compound  symmetry  system  functional  remark  result  experimental value
RuGaO4  No. 65  gap: HSE06, wavelength: 332, period: 134, width: 40, height: 201  Meep, on r2SCAN  -  wire grid polarizer contrast ratio at 332 nm 12.1 dB; WGP transmission T (λ = 332 nm) 59 %  -
chalcopyrite MgSiP2  I-42d  -  a fit to the RPA's screening (on r2SCAN's bands)  -  screening wavenumber 1.20 Å⁻¹  -
lithium manganese dioxide  No. 12  temperature: 300  Boltzmann equation in PET-OMat, on a structure that the potential relaxed and DFT didn't  -  mode-averaged relative phonon linewidth ⟨Γ/ω⟩ (MLFF + BTE, 300 K) 18.31 %  -
Ti2Sc2N3  No. 12  -  r2SCAN  -  mean linear thermal expansion coefficient at 300 K within the full quasi-harmonic approximation (r2SCAN) 6.7 10⁻⁶/K; fraction of the positive contribution to thermal expansion canceled by modes with negative Grüneisen parameters at 300 K (r2SCAN) 0.00 %  -
Co21Ge2B6  No. 225  -  r2SCAN  -  shear modulus G 89 GPa; tensile modulus 236 GPa  -
Sc2CdS4 thiospinel  -  indium atom occupying a cadmium lattice site  the study of a defect (r2SCAN, against HSE06's band edges)  -  formation energy of the defect with the Fermi level at mid-gap, under growth conditions that favour it -0.74 eV  -
GaZnAgS3  No. 122  -  r2SCAN  -  shear modulus G 26 GPa; tensile modulus 69 GPa  -
Sn4LiSe5  No. 87  -  Eliashberg theory (on r2SCAN's linear response, with PBEsol's spin-orbit correction)  -  linear specific heat coefficient γ_el (r2SCAN, incl. any SOC correction) 13.97 mJ/(mol K²); anisotropic Migdal–Eliashberg critical temperature T_c (r²SCAN, SOC-corrected where applicable) 5.4 K; electron-phonon coupling parameter λ_el-ph 0.93; r2SCAN-based isotropic Migdal–Eliashberg critical temperature corrected for spin-orbit interaction where applicable 5.3 K; relative spread of the superconducting gap over the Fermi surface (r2SCAN, with any SOC correction) 26 %; clean-limit λ_L (r2SCAN, SOC-corrected where applicable) 83 nm  -
AlMgBO4  No. 62  -  r2SCAN  -  κ_ph,a (300 K, r2SCAN BTE) 11.84 W/m·K; b-axis κ_l at T = 300 K obtained by solving the BTE with the r²SCAN functional 21.83 W/m·K; lattice thermal conductivity along [001] at 300 K obtained by solving the BTE with r2SCAN force constants 23.46 W/m·K; r2SCAN BTE mean free path Λ_50 at 50% thermal conductivity accumulation at 300 K 46.4 nm; isotropic average of the lattice thermal conductivity tensor at 300 K without isotopic disorder (phonon Boltzmann equation, r2SCAN meta-GGA) 19.45 W/m·K; four-phonon scattering fraction for heat-carrying modes at 300 K from the Boltzmann transport equation with r2SCAN 3.2 %  -
WMg3N4  No. 31  -  Boltzmann equation in r2SCAN  -  fractional contribution of intermode tunnelling to κ_ph at T = 300 K from the phonon Boltzmann equation in r2SCAN 0.63 %; lattice thermal conductivity anisotropy ratio κ_max/κ_min at 300 K (BTE, r2SCAN) 1.32; lowest directional κ_L at 300 K (r2SCAN) 31.68 W/m·K; mean phonon Γ/ω at 300 K (r2SCAN BTE) 0.66 %; κ_l,avg (300 K, phonon BTE, r2SCAN) 37.40 W/m·K  -
YAlTe3  Ama2  -  r2SCAN+rVV10  -  energy separation to the next conduction band at the CBM 0.19 eV; minimum splitting between the top two valence bands near the VBM 0.26 eV; effective hole mass m_h* along the direction of smallest mass 0.20 m₀; m_h* along the heaviest direction 2.68 m₀; splitting between the spin-up and spin-down valence band maxima 0.00 eV; splitting between the top two valence bands at the VBM 0.35 eV  -
CaB2C2  No. 140  -  r2SCAN+rVV10  -  ρ 2.72 g cm⁻³; energy above the lowest-energy combination of other phases -80 meV/atom; E_coh 6.49 eV atom⁻¹  -
mitrofanovite Pt3Te4  No. 166  -  r2SCAN+rVV10  -  E_f -0.41 eV atom⁻¹  -
SrZn5  P6/mmm  -  r2SCAN  -  r2SCAN superconducting coherence length in the clean limit 1023 nm; intrinsic London penetration depth calculated with r²SCAN 40 nm; λ⟨ω²⟩ (r2SCAN) 91 meV²; Allen-Dynes logarithmic average frequency ω_ln calculated with the r2SCAN functional 12.0 meV  -
Hf3N  No. 167  -  r2SCAN, from the Fermi surface  -  average plasma frequency 2.98 eV  -
SnPb3O8  No. 154  (02-21) face  r2SCAN  perhaps lowered by a distortion  surface formation energy 0.39 J/m^2  -
Ag3Cu2Li4  No. 2  -  r2SCAN  -  incompressibility 60 GPa  -
Os7Sc4Ge6  No. 229  (110) face  r2SCAN  -  surface formation energy 1.85 J/m^2  -
PtCaGe2  No. 71  -  r2SCAN  -  shear modulus G 46 GPa; tensile modulus 119 GPa  -
BeZnSi2N4  No. 7  -  TASK  -  computed smallest vertical gap minus fundamental gap at the TASK level 0.06 eV  -
Sc2RhAl  P4/mmm  -  r2SCAN  -  relative spread of the superconducting gap over the Fermi surface (r2SCAN, with any SOC correction) 199 %; clean-limit λ_L (r2SCAN, SOC-corrected where applicable) 55 nm; clean-limit coherence length (r2SCAN, with any SOC correction) 263 nm; λ⟨ω²⟩ (r2SCAN, with any SOC correction) 164 meV²; logarithmic average phonon frequency ω_log in r2SCAN, including any spin-orbit correction 10.6 meV  -
sodium orthothioborate  No. 15  -  r2SCAN  -  atomic volume 20.5 Å^3/atom  volume = 20.90 Å³/atom (diffraction)
CuRuY  No. 62  -  r2SCAN  -  shear modulus G 35 GPa; tensile modulus 95 GPa  -
BiLaSe3  No. 63  -  derived from AMSET without the carriers' screening of phonons (r2SCAN's bands fitted to HSE06's, with spin-orbit coupling), and from the phonons' Boltzmann equation (r2SCAN+rVV10)  -  maximum p-type thermoelectric figure of merit at 900 K (κ_L scaled from 300 K) 0.53  -